Formula & Symmetry & Case & Functional & Remark & Result & lab value \\
\hline
LaFeCo2 & R-3m & - & optB86b-vdW & doubtful: it includes the strain energy of another functional's geometry & formation energy 0.0 eV/atom & - \\
NbAlO$_4$ & F$\bar{4}$3m, No. 216 & at 4 GPa & DD-r2SCANH & - & computed smallest direct gap 9.286 eV & - \\
TiSnSi$_2$O$_7$ & C2, No. 5 & - & r²SCAN & doubtful & mean electron effective mass 7.56 m_e & - \\
NaSnN & P63mc & - & rev-vdW-DF2 & - & lowest optical phonon at the zone centre (negative if imaginary) 36.87 cm⁻¹ & - \\
Ni$_5$Re & Cmmm, No. 65 & - & HSE06 & - & lowest optical phonon at the zone centre (negative if imaginary) 140.0 cm⁻¹ & - \\
MoGe$_2$ & P6$_2$22, No. 180 & - & r²SCAN & - & density 8.881 g/cm³; mean distance to the nearest neighbour 2.647 Å; lattice constant a 4.806 Å; lattice constant c 6.765 Å; mean distance from Ge to its 10 nearest neighbours 2.724 Å & MoGe2 (β, MoSi2 type, I4/mmm): density = 8.91 g/cm³ (calculated from X-ray cell) \\
2H-TaSe2 & P63/mmc & +0.8% uniaxial strain along [1-100] & HSE06+D3(BJ) & - & volume 21 Å³/atom & unstrained TaSe2 (P63/mmc): volume = 21.58 Å³/atom (diffraction) \\
NaN3 & C2/m & - & LDA & - & volume 13 Å³/atom & - \\